## Al₂GaSb₄Sc in Cm
PET-MAD-S 1.6 (machine-learned potential) results
enthalpy of formation: -0.29 eV atom⁻¹

## Se₂Sn₃Te in Immm
PBE results
enthalpy of formation: -0.36 eV atom⁻¹

## CSi₃ in Fmm2
PBE results
enthalpy of formation: 0.24 eV atom⁻¹

## AuInSeTe in R3m
BLYP results
enthalpy of formation: -0.25 eV atom⁻¹

## EuZnSi2 in I41/amd
PBE+U results
enthalpy of formation: -0.31 eV atom⁻¹

## La₂LiNiSb₄ in P4̄m2
PET-OMat-S (machine-learned potential) results
enthalpy of formation: -0.83 eV atom⁻¹

## C₃Nb₂W₂ in I4/mmm
PBEsol results
enthalpy of formation: -0.24 eV atom⁻¹

## SnPb2S3 in I4/mmm
PBE results
enthalpy of formation: -0.49 eV atom⁻¹

## MgHfO3 in R3c
SCAN results
remark: doubtful: it includes the strain energy of another functional's geometry
enthalpy of formation: -3.56 eV atom⁻¹

## Re₂SSe₇W₂ in Pm
r²SCAN+D3(BJ) results
enthalpy of formation: -0.43 eV atom⁻¹

## AsCdPt₅ in P4/mmm
MACE-MPA-0 (machine-learned potential) results
enthalpy of formation: -0.25 eV atom⁻¹

## Al₅Nd₂Ni₃Pb₄ in Cmcm
PBE results
enthalpy of formation: -0.19 eV atom⁻¹

## HgPbS₂ in R3̄m
LDA results
enthalpy of formation: -0.45 eV atom⁻¹

## CuO (copper(II) oxide) in P4₂/mmc
PBEsol results
enthalpy of formation: -0.65 eV atom⁻¹
expt.: CuO (tenorite, C2/c): formation enthalpy -156.1 kJ/mol (298.15 K)

## Zr2SnHfO8 in I-42m
r²SCAN results
enthalpy of formation: -3.23 eV atom⁻¹

## AsBiTe₂ in P3m1
PBE+D3 results
remark: doubtful: it includes the strain energy of another functional's geometry
enthalpy of formation: -0.08 eV atom⁻¹

## O₆PbRu₂Sn in R3
PBE results
remark: doubtful: it relaxed to a cell whose proportions differ from the given one's by over 8%
enthalpy of formation: -1.00 eV atom⁻¹

## Ge₂Pd₅Si₃ in C2/m
MACE-MPA-0 (machine-learned potential) results
enthalpy of formation: -0.36 eV atom⁻¹

## NaInCl₄ (sodium tetrachloroindate) in R3̄m
revPBE results
remark: doubtful: it includes the strain energy of another functional's geometry
enthalpy of formation: -1.11 eV atom⁻¹

## B11 AgTi in P4/nmm
MACE-MPA-0 (machine-learned potential) results
enthalpy of formation: -0.04 eV atom⁻¹
expt.: formation enthalpy -3.199 kJ/mol (powder, direct synthesis calorimetry)

## HfO₆Sc₂Sr in P4/mmm
PW91 results
remark: doubtful: it includes the strain energy of another functional's geometry
enthalpy of formation: -2.89 eV atom⁻¹

## Br₃ClK₄ in Pm3̄m
PBE results
enthalpy of formation: -1.88 eV atom⁻¹

## C₂Ge₂Si₃Sn in Cm
PBEsol results
enthalpy of formation: 0.30 eV atom⁻¹

## As₃Ga₄P in Cm
PBEsol results
enthalpy of formation: -0.32 eV atom⁻¹

## Co₃NiSi₈ in Pm3̄m
SCAN results
remark: doubtful: it includes the strain energy of another functional's geometry
enthalpy of formation: -0.43 eV atom⁻¹

## LaLuO₃ (lanthanum lutetium oxide) in P3m1
PBE results
enthalpy of formation: -3.40 eV atom⁻¹

## Ge₂InTaTe₈ in Cm
rev-vdW-DF2 results
enthalpy of formation: -0.12 eV atom⁻¹

## ZrSiGe2 in P-4m2
PBE results
enthalpy of formation: 0.33 eV atom⁻¹

## BaSnO2S in P4/mmm
PBE+D3 results
enthalpy of formation: -1.59 eV atom⁻¹

## Mn2FePd9 in P4/mmm
WC results
remark: doubtful: it includes the strain energy of another functional's geometry
enthalpy of formation: -0.17 eV atom⁻¹

## CaO₄Sr in I422
MACE-MPA-0 (machine-learned potential) results
enthalpy of formation: -1.95 eV atom⁻¹

## AlH₄Tl in C2/c
WC results
remark: doubtful: it includes the strain energy of another functional's geometry
enthalpy of formation: 0.08 eV atom⁻¹